Calculated properties

| formula | space group | system | theory | remark | result | measured |
|---|---|---|---|---|---|---|
| LiFeO2 | I41/amd | - | CHGNet 0.3.0 (machine-learned potential) | - | mean atomic volume 9.4 A^3/atom | - |
| PtSn4(001) surface | Ccce | 12.8 Å film | DFT-PBEsol | - | work function 4.31 eV | PtSn4 (orthorhombic PtSn4, Ccce): work function 4.7 eV (film, (010) face, photoemission secondary electron cut-off) |
| rock salt InSe | Fm-3m | - | DFT-PBE | - | formation enthalpy -0.43 eV atom⁻¹ | InSe (phase not stated): formation enthalpy -118 kJ/mol (298.15 K) |
| ZrO2 | P42/nmc | (100) surface, 3.6 Å film | TPSS | - | CBM depth below vacuum 2.37 eV | ZrO2 (phase not stated): electron affinity 2.07 eV |
| WMoN2 | P3m1 | Ta_Mo defect (site 1 of 2), 25% Ta | DFT-PBEsol | - | a-axis length 2.844 Å; unit-cell parameter c 11.45 Å; average bond length at the dopant site (6 nearest neighbors) 2.183 Å; change in average atomic volume 0.987 % | - |
| orthorhombic SrCuO2(001) surface | - | 4.0 Å film | optB86b-vdW | - | CBM depth below vacuum 4.05 eV | - |
| MoVS2Te2 | P-6m2 | In_Mo defect, 1 in 4 | PBE+D3(BJ) | - | average DOS within approximately ±0.4 eV of the Fermi level 0.605 states/eV per atom; electron spin polarization in an energy window around EF -8.49 %; M_tot per cell 3.996 μB; maximum local spin moment 0.830 μB | - |
| HfNb2(11-20) surface | P-3m1 | 9.4 Å film | PET-OMAD-S (machine-learned potential) | - | specific surface energy 1.84 J m-2 | - |
| Sc2Ti2O7 | C2/m | Pb_Sc defect, 25% Pb | DFT-PBEsol | - | a-axis length 6.462 Å; b lattice parameter 8.976 Å; unit-cell parameter c 5.194 Å; average bond length at the dopant site (6 nearest neighbors) 2.299 Å; change in average atomic volume 4.013 % | - |
| SnGeBi2Sb2Se8 | - | atomically thin sheet | DFT (r2SCAN) | doubtful | CBM depth below vacuum 5.55 eV | - |
| InGaAl2O6 | R3 | neutral Al_Ga defect, 40-atom cell, from the pure elements | rev-vdW-DF2 | doubtful: it includes the strain energy of another functional's geometry | formation energy E_f -3.29 eV | - |
| Ga5As4Sb | Imm2 | (100) surface, 4.1 Å film | DFT-PBE | - | ionization potential 4.98 eV | - |